DFT results

## intermetallic CaRhBi [Pnma]
r²SCAN results
volume: 23.1 Å³ per atom

## NbO2Cl [P21/m]
r2SCAN+rVV10 results
volume: 18.2 Å³ per atom

## SiP [R-3m]
r2SCAN+rVV10 results
volume: 20.5 Å³ per atom
experiment: SiP (Cmc21): volume 20.64 Å³/atom (293 K, diffraction)

## Sr2GeS4 [P21]
r2SCAN+rVV10 results
volume: 25.0 Å³ per atom

## I [C2/m], spin-restricted
r2SCAN+D3 results
volume: 42.0 Å³ per atom
experiment: I (Cmce): volume 42.63 Å³/atom (diffraction)

## CuCdO4H4 [P21]
r2SCAN+D4 results
volume: 8.9 Å³ per atom

## SrCa2Br6 (strontium calcium bromide) [P-31m]
optB88-vdW results
volume: 34.0 Å³ per atom

## Cs2NaAlSb2 (cesium sodium aluminum antimonide) [Ibam]
r²SCAN results
volume: 37.5 Å³ per atom

## K4HgP2 (potassium mercury phosphide) [R-3m]
r2SCAN+rVV10 results
volume: 35.0 Å³ per atom
experiment: volume 35.78 Å³/atom (diffraction)

## La2Be2TiO7 (lanthanum beryllium titanium oxide) [C2/c]
r²SCAN results
volume: 11.3 Å³ per atom

## intermetallic Cr4PtCuAu2 [P4/mmm]
GGA-PBE results
volume: 14.8 Å³ per atom

## Li2Mg5Ni3O10 (lithium magnesium nickel oxide) [P-1]
r²SCAN results
volume: 8.9 Å³ per atom